According to PBEsol, AlGaN2 (space group P3m1) (remark: without LO-TO splitting) has a highest phonon wavenumber at q = 0 (without LO–TO splitting) of 699 1/cm.
At the GFN1-xTB (tight binding) level, willemite-II Si3N4 (space group I-43d) (+2% uniaxial strain along [111]) (remark: without LO-TO splitting) shows a highest phonon wavenumber at q = 0 (without LO–TO splitting) of 744 1/cm. Experimentally, unstrained Si3N4 (P63/m) has a highest zone-centre phonon of 1047 cm⁻¹ (Raman).
At the CHGNet 0.3.0 (machine-learned potential) level, MoCr2O9 (space group P4/mmm) (remark: without LO-TO splitting) shows a highest phonon wavenumber at q = 0 (without LO–TO splitting) of 684 1/cm.
According to GFN1-xTB (tight binding), W2NbTaSe8 (space group Pmm2) (remark: without LO-TO splitting) has a highest phonon wavenumber at q = 0 (without LO–TO splitting) of 298 1/cm.
According to PBE, LuF3 (space group P-3m1) (remark: without LO-TO splitting) has a highest phonon wavenumber at q = 0 (without LO–TO splitting) of 442 1/cm. In the lab, LuF3 (Pnma) shows a highest zone-centre phonon of 528 cm⁻¹ (295 K, polarized Raman).
At the PBE level, MgCdTe2 (space group P3m1) (remark: without LO-TO splitting) shows a highest phonon wavenumber at q = 0 (without LO–TO splitting) of 235 1/cm.
At the PET-OMAD-S (machine-learned potential) level, Sn2PbSi (space group R3m) (remark: without LO-TO splitting) shows a highest phonon wavenumber at q = 0 (without LO–TO splitting) of 305 1/cm.
At the SevenNet-l3i5 (machine-learned potential) level, SnZn3MgO6 (space group R3m) (remark: without LO-TO splitting) shows a highest phonon wavenumber at q = 0 (without LO–TO splitting) of 541 1/cm.
At the SevenNet-0 (machine-learned potential) level, Co6FeMn (space group P4/mmm) (remark: without LO-TO splitting) shows a highest phonon wavenumber at q = 0 (without LO–TO splitting) of 221 1/cm.
At the PET-OMAD-S (machine-learned potential) level, NbSiC2 (space group P6_3mc) (at 20 GPa) (remark: without LO-TO splitting) shows a highest phonon wavenumber at q = 0 (without LO–TO splitting) of 813 1/cm.
According to PBEsol, SnPdTh (space group F-43m) (remark: without LO-TO splitting) has a highest phonon wavenumber at q = 0 (without LO–TO splitting) of 140 1/cm.
At the MACE-MPA-0 (machine-learned potential) level, Cu4PdNiSn2 (space group Pmm2) (remark: without LO-TO splitting) shows a highest phonon wavenumber at q = 0 (without LO–TO splitting) of 199 1/cm.